r2SCAN predicts that Sc6Sn2SiTe3 (C2/m) has a volume of 24.9 Å³/atom.

MACE-MPA-0 (machine-learned potential) predicts that NbWCN (Pm) has a volume of 10.7 Å³/atom.

As measured, YInO3 (P63cm) at ambient pressure has a volume of 13.86 Å³/atom (diffraction). PBEsol predicts that orthorhombic yttrium indate (pressure: 1.5 GPa) has a volume of 12.7 Å³/atom.

rVV10 predicts that LiSeO3F (C2/m) has a volume of 13.8 Å³/atom.

WC predicts that CsYIn2Br6 (R3) has a volume of 39.0 Å³/atom.

MACE-MPA-0 (machine-learned potential) predicts that Mo2AuC (R-3m) has a volume of 13.9 Å³/atom.

PBEsol gives Cs3CuF6 (P-1) (pressure: 4 GPa) a volume of 18.3 Å³/atom.

r2SCAN gives BaPtTe (I41md) a volume of 29.2 Å³/atom.

PBEsol gives GeC (P-6m2) a volume of 12.1 Å³/atom.

TM gives Cs3La3Te2S4 (P1) a volume of 35.8 Å³/atom.

In the lab, TaAl3 (I4/mmm) shows a volume of 15.75 Å³/atom (293 K, diffraction). HSE06 predicts that L12 tantalum trialuminide has a volume of 15.7 Å³/atom.

MS1 gives Zr6AuAg (Pm-3) a volume of 21.0 Å³/atom.

PBEsol predicts that In2NP (P3m1) has a volume of 20.1 Å³/atom.

Hartree-Fock gives SnTaNbO6 (Cm) (ε_biax = -0.5% in the (001) plane) (remark: doubtful: the cell isn't fully relaxed) a volume of 16.6 Å³/atom.

PBE0-1/3 gives CdGa2SiAs4 (I-42m) a volume of 23.2 Å³/atom.

r2SCAN predicts that CsYS2 (R-3m) has a volume of 29.2 Å³/atom.